{"formula": "AlTaO4", "sg": "P2/c", "xc": "DFT (r2SCAN)", "calculated smallest direct gap [eV]": 4.322}
{"formula": "HoFe4C4", "sg": "P42/nmc", "xc": "DFT (PBE)", "remark": "4f levels left out", "calculated gap between filled and empty bands at the mesh's k-points, which can be wider than the band gap (0 if under 0.1 eV) [eV]": 0.00}
{"formula": "rhombohedral SbAlNP", "sg": "R3m", "xc": "DFT (r2SCAN)", "formation energy [eV/atom]": -0.1}
{"formula": "α-Rh₂O₃", "case": "(0001) biaxial strain, ε = +3%", "xc": "DFT (PBEsol)", "volume [Å³/atom]": 11}
{"formula": "rock-salt TiN", "sg": "Fm-3m", "xc": "SevenNet-l3i5 (machine-learned potential)", "volume [Å³/atom]": 10, "observed": "volume 9.51 Å³/atom (diffraction)"}
{"formula": "Ga4SeS3", "case": "sheet, -1.6% uniaxial strain in its plane, at right angles to a shortest lattice vector", "xc": "DFT (PBEsol)", "remark": "doubtful", "hole mass (harmonic mean over directions) [m_e]": 2.826}
{"formula": "rhombohedral GeC", "sg": "R-3m", "xc": "PET-OMat-S (machine-learned potential)", "remark": "without LO-TO splitting", "highest zone-center phonon [cm-1]": 934}
{"formula": "tetragonal Fe₈Co₇Ni", "sg": "P4/mmm", "case": "(001) biaxial strain, ε∥ = +1%, ε⊥ = 0", "xc": "WC", "density of states within about 0.4 eV of the Fermi level [states/eV per atom]": 0.802, "spin polarisation near the Fermi level [%]": -59.51, "largest spin moment on one atom [μB]": 2.863}